Computed values

CaCdZnSb₂ (P3m1, No. 156), (0001)-plane biaxial strain: -2%
functional: SevenNet-0 (machine-learned potential)
average volume per atom: 28 Å³ per atom

CoCu (C2/m)
functional: MACE-MPA-0 (machine-learned potential)
average volume per atom: 11 Å³ per atom

InSc3O6 (Cm), +3.6% biaxial strain in the (010) plane
functional: GGA-PBEsol
average volume per atom: 13 Å³ per atom

ordered MnS₀.₅Te₀.₅ (Pm, No. 6), [100] axis strained uniaxially by +0.75%
functional: GGA-PBE
average volume per atom: 25 Å³ per atom

CdZnGeO₄ (Pmc2₁, No. 26)
functional: GGA-PBEsol
average volume per atom: 11 Å³ per atom

cubic perovskite barium zirconate
functional: PET-OMAD-S (machine-learned potential)
average volume per atom: 15 Å³ per atom
experimental value: volume = 14.73 Å³/atom (diffraction)

palladium(II) selenide (PdSe) (P6₃mc, No. 186)
functional: PET-OMAD-S (machine-learned potential)
average volume per atom: 22 Å³ per atom
experimental value: PdSe (P42/mbc): volume = 19.50 Å³/atom (153 K, diffraction)

trigonal lithium niobate, (0001)-plane biaxial strain: +1.5%
functional: RPBE
average volume per atom: 12 Å³ per atom
experimental value: unstrained LiNbO3 (R3c): volume = 10.62 Å³/atom (293 K, diffraction)